NiTi2O5 (space group #63) by r2SCAN meta-GGA -> magnetic moment per atom 0.00 μ_B/atom
Ba2LaRuO6 (space group #148), P = 5 GPa by HSE06@PBE -> magnetic moment per atom 0.30 μ_B/atom
FeCoNi2 (space group Pmm2), -0.5% uniaxial strain along [001] by DFT-LDA -> magnetic moment per atom 1.35 μ_B/atom
L10 iron platinum by DFT-LDA -> magnetic moment per atom 1.60 μ_B/atom; vs experiment: net moment = 1.7 μB/atom
NiFe (space group #59), ε_biax = +2% in the (001) plane by r2SCAN meta-GGA -> magnetic moment per atom 1.75 μ_B/atom; vs experiment: unstrained Fe0.5Ni0.5 (alloy, Fm-3m): saturation moment per atom = 1.56 μB (single crystal, 300 K, disordered, volume magnetization)
Sr4CoNbO8 (space group #65) by PBE+U -> magnetic moment per atom 0.00 μ_B/atom
VSSe (space group #164) by DFT-LDA -> magnetic moment per atom 0.19 μ_B/atom
W4CoNi (space group #166) by r2SCAN meta-GGA -> magnetic moment per atom 0.28 μ_B/atom